First-principles data

Zn3Pb5O8 (P4mm, #99) was studied in HSE06, where its theoretical lowest direct bandgap equals 1.749 eV. Within HSE06@PBE, ordered ZnSn0.5Si0.5O3 (R3, #146) is found to have a theoretical lowest direct bandgap of 4.046 eV. Within HSE06@PBE, LiCsBr2 (P4/mmm) is found to have a theoretical lowest direct bandgap of 4.118 eV. Within PBE, LuYAl2O6 (R32, #155) (-2% biaxial strain in the (0001) plane) is found to have a theoretical lowest direct bandgap of 5.519 eV. Within HSE06@PBE, a sheet of SnO is found to have a theoretical lowest direct bandgap of 4.162 eV. Within r²SCAN, Zn3S2Se (I-4m2, #119) (-1.5% biaxial strain in the (001) plane, other dimensions held) is found to have a theoretical lowest direct bandgap of 2.437 eV. B4 MgO (+0.75% biaxial strain in the (0001) plane) was studied in HSE03, where its theoretical lowest direct bandgap equals 4.656 eV. As measured, unstrained MgO (Fm-3m) has a band gap of 7.7 eV (approximate). BiBr (C2/m, #12) was studied in HSE06@PBE, where its theoretical lowest direct bandgap equals 1.128 eV. Within GW (G0W0 from PBE), HfSnO4 (P-3m1, #164) (+2% biaxial strain in the (0001) plane, other dimensions held) is found to have a theoretical lowest direct bandgap of 3.436 eV. Within LDA, AuI (P42/ncm, #138) is found to have a theoretical lowest direct bandgap of 1.344 eV. ordered Hg0.5Zn0.5S0.75Se0.25 (P3m1, #156) was studied in HSEsol, where its theoretical lowest direct bandgap equals 0.604 eV. Pb2AlBiO6 (Fm-3m, #225) (at 12 GPa) was studied in r²SCAN (remark: doubtful), where its theoretical lowest direct bandgap equals 1.295 eV. SnO2 (P3121, #152) was studied in mBJ, where its theoretical lowest direct bandgap equals 3.638 eV. Experiment gives SnO2 (rutile, P42/mnm) a band gap of 3.5 eV. Within PBEsol, cubic perovskite CsCdBr3 is found to have a theoretical lowest direct bandgap of 1.098 eV. In the lab, CsCdBr3 (P63/mmc) shows an optical gap of 4.1 eV (experimental value quoted from earlier work). gamma-Li3VO4 (-3% uniaxial strain along [001]) was studied in B3LYP, where its theoretical lowest direct bandgap equals 5.787 eV. As measured, unstrained Li3VO4 (Pmn21) has an optical gap of 3.87 eV (single crystal, UV-visible transmission edge). Mg4ZnCdO6 (Pm, #6) (-1% biaxial strain in the (001) plane) was studied in PBE0, where its theoretical lowest direct bandgap equals 4.957 eV. Within HSE06@PBE, Ba4GaTaO8 (C2/m, #12) is found to have a theoretical lowest direct bandgap of 5.007 eV. Within r²SCAN, Pb3Ti2SnO9 (P4mm, #99) (-1.6% biaxial strain in the (001) plane) is found to have a theoretical lowest direct bandgap of 2.993 eV. Within HSE03, YScInN3 (Imm2, #44) is found to have a theoretical lowest direct bandgap of 2.481 eV. Within PBE, MgCd2SnS4 (P3m1, #156) (on the lattice of MgCd2ZnS4) is found to have a theoretical lowest direct bandgap of 1.269 eV. InGaN2 (P3m1) was studied in r²SCAN, where its theoretical lowest direct bandgap equals 0.669 eV. As measured, In0.5Ga0.5N (alloy, wurtzite, P63mc) has a band gap of 1.75 eV (film, 295 K, optical absorption). Within HSE06@PBE, MgLa2S4 (Fd-3m, #227) (at 4.5 GPa) is found to have a theoretical lowest direct bandgap of 2.534 eV. CdHfSi2O7 (C2) was studied in RPBE, where its theoretical lowest direct bandgap equals 4.099 eV. Within PBEsol, cubic diamond (C) (at 1.5 GPa) is found to have a theoretical lowest direct bandgap of 5.571 eV. In experiments on C (diamond, Fd-3m) at ambient pressure, the smallest direct gap is 7.4 eV (300 K).